DFT results

* orthorhombic AlB₂As₂Sb (space group Imm2): PBEsol frequency of the lowest Γ-point optical mode (negative values denote imaginary frequencies) 76.80 cm^-1
* Pd4Al3 (space group Immm): AM05 average DOS within approximately ±0.4 eV of the Fermi level 0.378 states/eV per atom
* rhombohedral Sc₂Co₃Ga (space group R3̄m), at a pressure of 10 GPa: r2SCAN ΔV/V -5.603 %
* perovskite Ti₃AlC: r2SCAN formation energy from the elements -0.70 eV/atom
* cubic HfFe₄Pd (space group F4̄3m), [110]–[001] shear strain: +2.25%: TM average DOS within approximately ±0.2 eV of the Fermi level 0.847 states/eV per atom, near-EF spin polarization -30.66 %, largest atomic spin magnetic moment 2.220 μB
* full-Heusler ScCo₂Sn, +3% biaxial (001) strain at constant perpendicular cell length: PBEsol average DOS within approximately ±0.2 eV of the Fermi level 0.422 states/eV per atom, average Fermi velocity 3.921 10⁵ m/s, near-EF spin polarization 72.16 %, largest atomic spin magnetic moment 0.660 μB, strain energy 26.61 meV atom⁻¹, mean in-plane stress σ∥ (positive = tensile) 9.211 GPa [measured: unstrained ScCo2Sn (Fm-3m): ordered moment = 0.55 μB (for Co, magnetization at 5 K)]
* trigonal ZrMo₃Ga₂C₂ (space group P3m1): SevenNet-l3i5 (machine-learned potential) formation energy from the elements -0.31 eV/atom
* tetragonal BaPbO3 (space group I4/mcm), -2% biaxial strain in the (100) plane: r2SCAN c 8.533 Å, theoretical density 8.464 g/cm3, mean distance to the closest neighbouring atom 2.261 Å, minimum distance from Ba to its nearest neighbors 2.753 Å, maximum first-shell bond length around barium 3.061 Å, lattice strain perpendicular to the (100) planes 1.757 % [measured: unstrained BaPbO3 (perovskite type): density = 8.352 g/cm³ (X-ray cell volume)]
* monoclinic ordered Si₀.₅Ge₀.₅SSe (space group P2₁): HSE06+D3(BJ) formation energy from the elements -0.53 eV/atom
* rhombohedral KLaSTe (space group R3m): PBEsol orientationally averaged effective hole mass (harmonic average) 0.587 m_0, G_Hill 19.11 GPa, E_Hill 48.01 GPa, elastic stiffness constant C11 66.06 GPa, elastic stiffness constant C12 21.03 GPa
* rhombohedral La₂Pd₃Ge (space group R3̄m): r2SCAN (remark: without LO-TO splitting) maximum zone-center phonon frequency (no LO-TO splitting) 200 cm^-1
* TlLiZn3O4 (space group Cm): LDA orientationally averaged effective hole mass (harmonic average) 0.821 m_0
* cubic MgY₃N (space group Pm3̄m), lattice fixed to that of MgSc₃N: r2SCAN mean distance to the closest neighbouring atom 2.447 Å, average of the 2 shortest interatomic distances from the Y site 2.260 Å
* La2PtPdP2 (space group P-6m2), +2% biaxial strain in the (0001) plane: PBEsol average DOS within approximately ±0.2 eV of the Fermi level 0.297 states/eV per atom, strain energy 12.51 meV atom⁻¹, mean in-plane stress σ∥ (positive = tensile) 4.721 GPa
* tetragonal ordered Zn₀.₅Cd₀.₅SiAs₂ (space group I4̄): r2SCAN atomic volume 22.7 Å³ per atom
* monoclinic Sr₂Y₂O₅ (space group C2/m): MACE-MPA-0 (machine-learned potential) bulk modulus 105 GPa
* orthorhombic SrIn₂S₂Se₂ (space group Cccm): HSE06 calculated minimum direct energy gap 2.952 eV
* orthorhombic W₅Cu (space group Cmmm): HSE06 average DOS within approximately ±0.2 eV of the Fermi level 0.475 states/eV per atom
* orthorhombic ordered LaZn₂Al₀.₅Ga₁.₅ (space group C222): PBEsol frequency of the lowest Γ-point optical mode (negative values denote imaginary frequencies) 61.26 cm^-1
* tetragonal NiPdZn₂As₂ (space group P4̄m2), +1.5% axial strain in the [100] direction: PBEsol average DOS within approximately ±0.2 eV of the Fermi level 0.337 states/eV per atom, strain energy 0.333 meV atom⁻¹, σ (uniaxial, tension positive) 0.775 GPa
* tetragonal Rh₂CuGe (space group P4/mmm): HSE06 calculated energy band gap 0.00 eV
* Ba2LaSbO6 (space group R-3): SevenNet-l3i5+D3(BJ) (machine-learned potential) formation energy from the elements -2.73 eV/atom
* orthorhombic ordered Zr₀.₅Ti₀.₅CoSi (space group Imma): HSE06 average DOS within approximately ±0.4 eV of the Fermi level 0.451 states/eV per atom, G_Hill 103.7 GPa, E_Hill 261.6 GPa, largest normal-mode wavenumber at the simulation cell's Brillouin-zone center 441.4 cm^-1, excess enthalpy over a mechanical mixture of P4/nmm ZrCoSi and P4/nmm TiCoSi 24.90 meV atom⁻¹, isotropic Poisson ratio (VRH) 0.261
* tetragonal ScZrCoZn (space group P4mm), [001]–[100] shear strain: +4.5%: mBEEF magnetic moment per atom 0.19 μB per atom
* CrSn2 (space group I4/mmm): vdW-DF3-opt1 atomic volume 18.5 Å³ per atom [measured: CrSn2 (Fddd): volume = 19.60 Å³/atom (diffraction)]
* tetragonal Nb₃Ru₄Cu (space group I4/mmm): HSE06 bulk modulus 255 GPa
* L10 NiFe, +1.5% biaxial (110) strain at constant perpendicular cell length: LDA average DOS within approximately ±0.2 eV of the Fermi level 0.612 states/eV per atom, average Fermi velocity 4.693 10⁵ m/s, near-EF spin polarization -44.85 %, largest atomic spin magnetic moment 2.703 μB, strain energy 7.259 meV atom⁻¹, mean in-plane stress σ∥ (positive = tensile) 7.090 GPa [measured: unstrained Fe0.5Ni0.5 (alloy, Fm-3m): ordered moment = 2.6 μB (for Fe, neutron diffraction and magnetometry)]
* cubic Ag₇Pt (space group Fm3̄m), lattice fixed to that of Rh₇Pt: MS2 average DOS within approximately ±0.2 eV of the Fermi level 0.226 states/eV per atom
* orthorhombic MnPt (space group Pmma): OFR2 magnetic moment per atom 0.00 μB per atom
* rhombohedral LiYSe₂ (space group R3m): TPSS orientationally averaged effective hole mass (harmonic average) 0.488 m_0
* orthorhombic Al₄CO₄ (space group Cmc2₁), +2% strain along the [010] axis, no transverse cell relaxation: PBEsol (remark: without LO-TO splitting) maximum zone-center phonon frequency (no LO-TO splitting) 874 cm^-1
* tetragonal Nb₂SiSb₃ (space group P4̄m2): r2SCAN average DOS within approximately ±0.2 eV of the Fermi level 0.304 states/eV per atom, ħω_p (directional average) 2.856 eV, free-carrier plasma energy in the ab plane 3.135 eV, c-axis unscreened plasma energy 2.192 eV, product of resistivity and electron mean free path, averaged over directions 29.68 10⁻¹⁶ Ω m², resistivity–mean free path product in the basal plane 25.29 10⁻¹⁶ Ω m²